Calculated properties

compound; symmetry; lab value; theory; a-axis length [Å]; lattice parameter b [Å]; cell length c [Å]
CsBi₃Se₅; Pnma; a = 22.74, b = 4.171, c = 12.472 Å (293 K, diffraction, on the paper's own axes); r2SCAN-L; 22.896; 4.188; 12.506